{"formula": "NiCo", "sg": "P4/mmm", "case": "+0.75% (001) biaxial strain", "xc": "PBEsol", "volume [Å³/atom]": 10.4}
{"formula": "In2GaAlN4", "sg": "P3m1", "case": "P3m1 order with 10% unlike pairs", "xc": "PBE+D3(BJ)", "calculated band gap [eV]": 0.42}
{"formula": "ordered Zr0.5Ti0.5SSe", "sg": "P3m1", "case": "-4.5% (0001) biaxial strain", "xc": "optB88-vdW", "volume [Å³/atom]": 21.4}
{"formula": "BeSbSe3", "sg": "R-3", "xc": "PET-OMAD-S+D3(BJ) (machine-learned potential)", "formation energy [eV/atom]": -0.08}
{"formula": "Pd2Ca2Ge", "sg": "Fdd2", "case": "-0.5% (100) biaxial strain", "xc": "PBE", "remark": "doubtful", "density of states within about 0.2 eV of the Fermi level [states/eV per atom]": 0.305}
{"formula": "ordered Mg0.5Zn0.5O", "sg": "P3m1", "case": "+1.5% (0001) biaxial strain", "xc": "PBEsol", "remark": "without LO-TO splitting", "highest zone-center phonon [cm-1]": 522}
{"formula": "C54-TiSi2", "case": "P = 9 GPa", "xc": "LDA", "volume [Å³/atom]": 12.8, "observed": "TiSi2 (Fddd) at ambient pressure: volume 14.14 Å³/atom (diffraction)"}
{"formula": "rutile (TiO2)", "case": "-2% (001) biaxial strain", "xc": "GW (G₀W₀@PBE)", "calculated band gap [eV]": 3.17, "observed": "unstrained TiO2 (rutile, P42/mnm): band gap 3.0 eV (bulk)"}
{"formula": "Rh", "sg": "Fm-3m", "xc": "PBEsol", "bulk modulus [GPa]": 296, "observed": "bulk modulus 282 GPa (298 K)"}
{"formula": "rock-salt BaSe", "sg": "Fm-3m", "case": "P = 0.5 GPa", "xc": "GW (G₀W₀@LDA)", "calculated band gap [eV]": 2.98, "observed": "BaSe (NaCl type, Fm-3m) at ambient pressure: band gap 3.42 eV (single crystal, 2 K, indirect, X conduction band to Γ valence band)"}
{"formula": "Ni5Pt4Fe2Pd", "sg": "Pmm2", "xc": "LDA", "density of states within about 0.4 eV of the Fermi level [states/eV per atom]": 1.100, "spin polarisation near the Fermi level [%]": -33.96, "largest spin moment on one atom [μB]": 2.861}
{"formula": "ZrHfGe2", "sg": "Pmmn", "xc": "PBE", "volume [Å³/atom]": 19.2}
{"formula": "Ga2In4P3As3", "sg": "Cm", "xc": "PET-OMat-S (machine-learned potential)", "bulk modulus [GPa]": 56}
{"formula": "TiS2", "sg": "P-3m1", "case": "+0.5% biaxial strain in the (0001) plane", "xc": "LDA", "remark": "without LO-TO splitting", "highest zone-center phonon [cm-1]": 381}
{"formula": "HfTa2NbN4", "sg": "P3m1", "case": "P3m1 order with 10% unlike pairs", "xc": "PBE", "density of states within about 0.4 eV of the Fermi level [states/eV per atom]": 0.243, "energy relative to the P3m1 order with 20% unlike pairs [meV/atom]": 7.549}
{"formula": "ordered In0.5Ga0.5P0.5As0.5", "sg": "R3m", "xc": "PBE", "lattice constant a [Å]": 4.129, "lattice constant c [Å]": 20.41, "density [g/cm³]": 4.803, "mean distance to the nearest neighbour [Å]": 2.505}
{"formula": "ordered Rb0.5K0.5Au", "sg": "Fm-3m", "case": "P = 4 GPa", "xc": "PBEsol", "lattice constant a [Å]": 7.511, "density [g/cm³]": 8.129, "mean distance to the nearest neighbour [Å]": 3.252, "shortest distance from K to its first shell of neighbours [Å]": 3.252, "longest distance from K to its first shell of neighbours [Å]": 3.252, "change in volume [%]": -14.27}
{"formula": "ordered Mg0.5Zn0.5Se0.25Te0.75", "sg": "R3m", "xc": "PBE", "electron effective mass [m_e]": 0.12}
{"formula": "Fe3Zr2Ge", "sg": "P63/mmc", "case": "+3% axial strain in the [0001] direction", "xc": "PBE", "magnetic moment [μB/atom]": 0.70}
{"formula": "VLi8O6", "sg": "R-3", "case": "(0001) plane strained biaxially by +2.25%, remaining dimensions unchanged", "xc": "PBEsol", "magnetic moment [μB/atom]": 0.07}
{"formula": "M'-type TaYO4", "case": "+2.4% (010) biaxial strain", "xc": "PET-OMAD-S (machine-learned potential)", "energy relative to the unstrained cell [meV/atom]": 13.99, "mean in-plane stress, positive in tension [GPa]": 7.378}
{"formula": "ordered Mg0.25Cd0.25Zn0.5S", "sg": "P3m1", "case": "+0.75% axial strain in the [11-20] direction", "xc": "PBE+D3(BJ)+U", "electron effective mass [m_e]": 0.20}
{"formula": "AlGaNP", "sg": "P3m1", "case": "(0001) plane strained biaxially by -3%, remaining dimensions unchanged", "xc": "PET-OMat-S+D3(BJ) (machine-learned potential)", "energy relative to the unstrained cell [meV/atom]": 22.34, "mean in-plane stress, positive in tension [GPa]": -8.417}
{"formula": "Mg3P2", "sg": "Pn-3m", "xc": "SevenNet-0 (machine-learned potential)", "volume [Å³/atom]": 22.1, "observed": "volume 20.75 Å³/atom (diffraction)"}
{"formula": "Ga3NPAs", "sg": "P3m1", "case": "+3.6% biaxial strain in the (11-20) plane", "xc": "PET-OMAD-S (machine-learned potential)", "energy relative to the unstrained cell [meV/atom]": 21.43, "mean in-plane stress, positive in tension [GPa]": 4.827}
{"formula": "GaN", "case": "+0.75% (0001) biaxial strain", "xc": "PBE", "volume [Å³/atom]": 12.0, "observed": "unstrained GaN (P63mc): volume 11.52 Å³/atom (diffraction)"}
{"formula": "Al2GaB3N6", "sg": "Cm", "case": "uniaxially strained by +1.5% along [010], zero transverse strain", "xc": "PBE+D3(BJ)", "mean distance to the nearest neighbour [Å]": 1.617, "shortest distance from B to its first shell of neighbours [Å]": 1.448, "longest distance from B to its first shell of neighbours [Å]": 1.571}
{"formula": "Fe3Pd3CoMn", "sg": "Pmm2", "xc": "PW91", "calculated band gap [eV]": 0.00}
{"formula": "ZnSiN2", "sg": "P21/c", "xc": "PBE+U", "remark": "doubtful", "hole mass (harmonic mean over directions) [m_e]": 1.171}
{"formula": "trigonal Te", "sg": "P3221", "xc": "LDA", "bulk modulus [GPa]": 40, "observed": "bulk modulus 23 GPa (298 K)"}
{"formula": "InAg2", "sg": "P63/mmc", "xc": "PBE", "lattice constant a [Å]": 4.836, "lattice constant c [Å]": 5.857, "density [g/cm³]": 9.253, "mean distance to the nearest neighbour [Å]": 2.838, "shortest distance from In to its first shell of neighbours [Å]": 2.792, "longest distance from In to its first shell of neighbours [Å]": 3.153}
{"formula": "infinite-layer CuCaO2", "case": "(100) plane strained biaxially by -4.5%, remaining dimensions unchanged", "xc": "PBEsol", "density of states within about 0.2 eV of the Fermi level [states/eV per atom]": 0.168, "mean Fermi velocity [10⁵ m/s]": 6.822, "energy relative to the unstrained cell [meV/atom]": 52.08, "mean in-plane stress, positive in tension [GPa]": -17.73}